rev-vdW-DF2 predicts that Ba2MgIn3 in Cm (at 0.5 GPa) has a theoretical energy band gap of 0.00 eV.
PBEsol predicts that tetragonal Al1 Hf2 Zr1 in No. 123 has a near-Fermi-level density of states (DOS, window half-width ≈ 0.2 eV) of 0.731 states/eV per atom, an avg. Fermi velocity v_F of 2.996 10⁵ m/s, a Hill-averaged shear modulus G_H of 65.36 GPa, a Young's modulus E in the Hill approximation of 164.4 GPa, a C11 of 171.2 GPa and a C12 of 87.26 GPa.
PET-OMat-S (machine-learned potential) gives trigonal LiNbO3 a volume of 11.1 Å³ per atom. When it is measured, the volume is 10.55 Å³/atom (diffraction).
HSE06 predicts that trigonal S3 Sc2 Y1 in No. 164 has a volume of 18.5 Å³ per atom.